First-principles data

SrCaSn2O6 (#44) / revPBE (remark: doubtful: it includes the strain energy of another functional's geometry) / formation energy per atom -1.96 eV atom⁻¹
SrCl2 (#58) / SevenNet-l3i5 (machine-learned potential) (remark: doubtful) / formation energy per atom -2.51 eV atom⁻¹ [measured: SrCl2 (Fm-3m): formation enthalpy = -828.4 kJ/mol (298 K)]
In2GaN3 (#44) / r2SCAN / formation energy per atom -0.24 eV atom⁻¹
MnGaTe2I (#10) / HSE06 / theoretical band gap 0.41 eV
Hf2SnSiO8 (I-4m2), -1% biaxial strain in the (001) plane / PBEsol / total energy per atom referenced to zero strain 2.810 meV per atom / average of the two in-plane principal stresses (tension taken as positive) -3.708 GPa
MnBi2Se4 (R-3m) / TPSS / magnetic moment 0.71 μB per atom
HfSn2SiO8 (C2/m) / HSE06@PBE / theoretical band gap 3.90 eV
Ag3Sb (#221) / rSCAN / mean atomic volume 19.2 A^3/atom [measured: Ag3Sb (Pmm2): volume = 18.93 Å³/atom (diffraction)]
Lu3CuS3Te2 (#189), (10-10) in-plane biaxial strain of +3% / LDA / electron band mass 0.56 mₑ
Pb5SSe4 (#71) / r2SCAN / theoretical minimum vertical band gap 0.670 eV
LiMg6GaO8 (P4/mmm) / PBE / lattice parameter along the a axis 4.233 angstrom / c-axis length 8.490 angstrom / mass density 3.826 g/cc / average nearest-neighbor distance 2.042 angstrom
CdHgC2S6 (R-3) / PET-OMat-S (machine-learned potential) / mean atomic volume 21.4 A^3/atom
ZnSnN2 (R3m) / PBEsol / mean atomic volume 13.5 A^3/atom
CdSnO2 (#74) / LDA (remark: doubtful: it includes the strain energy of another functional's geometry) / formation energy per atom -1.24 eV atom⁻¹
TiGeO4 (P-4m2) / HSE06 / theoretical minimum vertical band gap 3.584 eV
Au2Ga2S3Se (Pm) / PET-MAD-S 1.6 (machine-learned potential) / frequency of the lowest Γ-point optical mode (negative values denote imaginary frequencies) 61.17 cm^-1